Simulation summary

La3CoBr3 (Pm-3m) was studied in PBE, where its formation energy per atom equals -1.2 eV atom⁻¹. Within PBE+U, CsCuFeF6 (C2/c) is found to have a formation energy per atom of -2.5 eV atom⁻¹. Within PBE, B2 CoAl (Pm-3m) is found to have an elastic stiffness c44 of 142.8 GPa, a Poisson's ratio from the Hill-averaged bulk and shear moduli of 0.244, a vL (polycrystal) of 7.293 km/s, a S-wave velocity of the polycrystalline material of 4.246 km/s and a Debye temperature (elastic) of 619.5 K. In the lab, CoAl (Pm-3m) shows a Debye temperature of 630 K (calorimetric, adiabatic low-temperature calorimetry). Cd2HgS3 (Imm2) (-0.75% (001) biaxial strain) was studied in PBE, where its calculated Eg equals 0.6 eV. Within MACE-MPA-0 (machine-learned potential), Zn2AsF (R3m) (pressurized to 10 GPa) is found to have an atomic volume of 15 Å3/atom. CuSbTe2 (R3m) was studied in PBE+D3 (remark: doubtful: it includes the strain energy of another functional's geometry), where its formation energy per atom equals 0.2 eV atom⁻¹. Within LDA, CrSbCl (P3m1) (remark: not the ground state) is found to have an atomic volume of 22 Å3/atom. Within LDA, chalcopyrite MgSiN2 is found to have an energy difference ΔE with respect to the Pna21 phase of 28.45 meV atom⁻¹. Within r2SCAN, TiIr2PtSi4 (Pm) (under uniaxial strain of -1% in the [010] direction) is found to have an atomic volume of 15 Å3/atom. Within HSEsol, a sheet of Ge2SSe3 (on the lattice of Sn2SSe3) is found to have a VBM depth below vacuum of 6.8 eV. Within PBE+D3(BJ), TiReS3Se (P3m1) is found to have an atomic volume of 18 Å3/atom. Within SevenNet-0 (machine-learned potential), SbFeO2F2 (C2/c) is found to have an atomic volume of 14 Å3/atom. When SbFeO2F2 (C2/c) is measured, the volume is 13.15 Å³/atom (293 K, diffraction).